Simulation summary

Task: estimate the HISS result for a (100) slab of intermetallic VPd2 (Immm) (d_slab = 9.4 Å).
Answer: average DOS within approximately ±0.2 eV of the Fermi level 0.539 states/eV per atom

Task: estimate the r2SCAN result for the point defect V(Ni)^{×} in intermetallic CoNiCu2 (P3m1) (vs. pure elements, 36 atoms/cell).
Answer: E_form 1.61 eV

Task: estimate the HSE06 result for manganese nitride (Mn3N2) (P4/mmm).
Answer: largest atomic spin magnetic moment 3.834 μB
In the lab, Mn3N2 (I4/mmm) shows an ordered moment of 3.4 μB (for Mn, 11 K, neutron powder diffraction).

Q: What does TASK give for a (10-10) slab of HgPo (P3121) (d_slab = 5.3 Å)?
A: The calculated smallest valence-to-conduction band gap at the same k-point is 0.917 eV.

Q: What does r2SCAN give for the point defect V(Se)^{×} (site 1 of 2) in ordered CdS0.25Se0.75 (C2/m) (32 atoms/cell)?
A: The mean outward NN displacement Δr around the defect is 0.178 Å and the maximum host-atom displacement Δr_max is 0.208 Å.

Task: estimate the HSE12s result for the (110) surface of Fe2Co (I4/mmm) (5.9 Å film) (remark: doubtful: the cells may be in different spin or electronic states, so their differences needn't come from the stated change).
Answer: E_vac − EF 4.54 eV

Q: What does rev-vdW-DF2 give for Bi substituting for Sn in Pd5Sn2 (C2/c) (1 in 8) (remark: doubtful: it includes the strain energy of another functional's geometry)?
A: The energy of substitution is 0.62 eV.

Q: What does r2SCAN+D3(BJ) give for a 2D sheet of Br2FKSn (P21/m) (layer number N = 1)?
A: The CBM effective mass is 0.49 mₑ.

Q: What does AM05 give for the point defect V(Cu)^{×} in ordered Sr0.5Ca0.5CuP (P-3m1) (24 atoms/cell)?
A: The average DOS within approximately ±0.4 eV of the Fermi level is 0.175 states/eV per atom.

Q: What does HSE06 give for a neutral Ir-on-Ga antisite (11-fold site) in Ir2CoGa4 (R-3m) (28-atom cell)?
A: The average DOS within approximately ±0.4 eV of the Fermi level is 0.342 states/eV per atom.

Q: What does LDA give for the point defect Zn(In) in ordered In0.5Ga1.5NSb (C2) (sublattice concentration 1/4)?
A: The energy of substitution is 0.24 eV.

Task: estimate the r2SCAN result for a neutral Zn-on-Sc antisite in LaScZn4 (F-43m) (24-atom cell).
Answer: mean outward NN displacement Δr around the defect 0.027 Å and maximum host-atom displacement Δr_max 0.128 Å

Q: What does HSE06 give for lanthanum ruthenium silicide (LaRuSi2) (P21/m)?
A: The average DOS within approximately ±0.4 eV of the Fermi level is 0.308 states/eV per atom.

Task: estimate the r2SCAN+SOC result for the (101) surface of Ta2Al (I4/mcm) (13.9 Å film).
Answer: E_vac − EF 4.16 eV

Q: What does r2SCAN+rVV10 give for a (10-10) slab of calcium iridium aluminum silicide (Ca3IrAl3Si2) (P-62m) (d_slab = 5.9 Å)?
A: The E_vac − EF is 3.32 eV.

Q: What does MGGAC give for a (110) slab of barium tantalum oxide (Ba2Ta2O7) (C2/m) (d_slab = 6.2 Å)?
A: The electron affinity χ is 1.69 eV.

Task: estimate the r2SCAN result for the point defect Pb(Al) in intermetallic Ti5ZnAl2 (C2/m) (sublattice concentration 1/8).
Answer: energy of substitution 1.23 eV

Task: estimate the HSE06 result for the point defect Y(La)^{×} in intermetallic LaYAl2 (Fm-3m) (vs. pure elements, 32 atoms/cell) (remark: doubtful: it includes the strain energy of another functional's geometry).
Answer: E_form 0.06 eV

Q: What does HSE06 give for titanium chromium telluride (TiCr3Te8) (R-3m)?
A: The calculated electronic band gap is 0.00 eV.

Task: estimate the optB88-vdW result for a (101) slab of intermetallic CaZn4Al2 (I4/mmm) (d_slab = 4.1 Å) (remark: doubtful: it includes the strain energy of another functional's geometry).
Answer: E_surf 0.87 J/m^2

Task: estimate the MACE-MPA-0 (machine-learned potential) result for the point defect Vac(V)^{×} (site 1 of 2) in zirconium vanadium carbide (ZrV3C4) (R-3m) (vs. pure elements, 32 atoms/cell).
Answer: E_form 5.59 eV

Task: estimate the r2SCAN result for a neutral Sb-on-Ga antisite (site 5 of 8) in Ga8PAs4Sb3 (Cm) (32-atom cell) (remark: doubtful).
Answer: total spin magnetic moment of the cell 0.111 μB and largest atomic spin magnetic moment 0.026 μB

Task: estimate the HSE06 result for intermetallic RhCu2In (I-4m2) (remark: doubtful: it includes the strain energy of another functional's geometry).
Answer: ΔHf -0.24 eV atom⁻¹

Q: What does HISS give for a (100) slab of intermetallic SrPt2Zn4 (P42/mnm) (d_slab = 11.5 Å) (remark: doubtful: it includes the strain energy of another functional's geometry)?
A: The E_surf is 1.35 J/m^2.

Q: What does PBEsol give for a (0001) slab of Ir (P63/mmc) (d_slab = 15.5 Å)?
A: The average DOS within approximately ±0.2 eV of the Fermi level is 1.231 states/eV per atom.

Task: estimate the PBEsol result for a (010) slab of strontium tin sulfide (SrSnS2) (P21/m) (d_slab = 8.3 Å).
Answer: E_surf 0.50 J/m^2

Task: estimate the r2SCAN+SOC result for the point defect Hf(Sc) in intermetallic ScTaCr4 (F-43m) (sublattice concentration 1/4).
Answer: average DOS within approximately ±0.4 eV of the Fermi level 0.571 states/eV per atom

Q: What does PET-OMat-S (machine-learned potential) give for the point defect La(Ca) in Ca2IN (P63/mmc) (sublattice concentration 1/16)?
A: The energy of substitution is -0.29 eV.

Task: estimate the r2SCAN+rVV10 result for a (010) slab of ordered In0.4Al0.6As (Cm) (d_slab = 4.1 Å).
Answer: E_surf 0.69 J/m^2

Q: What does PBEsol give for intermetallic Nb2CrMn (P4/mmm)?
A: The average DOS within approximately ±0.4 eV of the Fermi level is 0.720 states/eV per atom.

Task: estimate the PET-OMat-S (machine-learned potential) result for the point defect Ni(Au) in intermetallic BaAuCu (P-6m2) (sublattice concentration 1/8).
Answer: energy of substitution 1.61 eV

Task: estimate the PET-MAD-S 1.6 (machine-learned potential) result for a (010) slab of IKO3 (P21/m) (d_slab = 9.6 Å).
Answer: E_surf 0.24 J/m^2